hexagonal YH3O3 [#176] was studied in HSEsol, where its calculated band gap equals 5.34 eV.
Within PET-OMat-S (machine-learned potential), AgCu2Ge [#216] (6 GPa) is found to have a volume of 14.0 Å³ per atom.
Within mBJ, Sr2ZrTiO6 [#25] is found to have a calculated band gap of 3.50 eV.
ScTaTi4 [#216] was studied in PET-OMat-S (machine-learned potential), where its volume equals 18.7 Å³ per atom.
Within DFT (PBEsol), HfZrCr4N6 [#156] (at the lattice parameters of HfZrTi4N6) (remark: doubtful) is found to have a density of states within about 0.4 eV of the Fermi level of 0.841 states/eV per atom.
Within r2SCAN meta-GGA, Sc3Al2InN6 [#2] (P-1-type order, 43% pairs of dissimilar atoms) is found to have a density of 5.000 g/cm³, a mean distance to the nearest neighbour of 2.099 Å, a lattice constant a of 5.381 Å, a lattice constant b of 6.913 Å and a lattice constant c of 7.631 Å.
Within DFT (PBEsol), ordered PbS0.5Se0.5 [#160] is found to have a calculated smallest direct gap of 1.115 eV. As measured, PbS0.5Se0.5 (alloy, Fm-3m) has a band gap of 0.33 eV (300 K).
Within HSE06 hybrid DFT, Cs6Cl5Br [#65] is found to have a calculated smallest direct gap of 6.176 eV.
Within DFT (PBEsol), Rb2Ca2AsSb [#99] (biaxially strained by +1% in the (001) plane) is found to have a strain normal to the (001) plane of -0.874 %.
Ni7Al2Ge2 [#187] (biaxially strained by -2.25% in the (0001) plane) was studied in DFT (PBEsol), where its density of states within about 0.4 eV of the Fermi level equals 0.483 states/eV per atom, its energy relative to the unstrained cell equals 17.60 meV/atom and its mean in-plane stress, positive in tension equals -10.85 GPa.
ordered Ge0.5Si0.5O2 [#20] ([001] axis strained uniaxially by -1%) was studied in DFT (PBEsol), where its lattice constant a equals 7.078 Å, its lattice constant b equals 7.083 Å, its lattice constant c equals 6.943 Å, its density equals 3.143 g/cm³, its mean distance to the nearest neighbour equals 1.649 Å and its shortest distance from O to its first shell of neighbours equals 1.630 Å.
Ru3Ir [P-6m2] was studied in DFT (PBE), where its volume equals 13.9 Å³ per atom.
Within r2SCAN meta-GGA, NbSn3Se8 [#65] (1 GPa) (remark: doubtful: the cells may differ in a second way, such as a distortion that only some of them made, so their differences needn't come from the stated change) is found to have a density of states within about 0.4 eV of the Fermi level of 0.446 states/eV per atom.
ordered Ge0.75Si0.25 [#160] was studied in DFT (PBEsol), where its formation energy equals 0.02 eV per atom.
Within DFT (PBE), AlScO3 [#156] (remark: doubtful: it includes the strain energy of another functional's geometry) is found to have a formation energy of -3.08 eV per atom.
Within rSCAN, fluorite-type NiSi2 ([001] axis strained uniaxially by +1.5%) is found to have a density of states within about 0.2 eV of the Fermi level of 0.271 states/eV per atom and a mean Fermi velocity of 7.177 10⁵ m/s.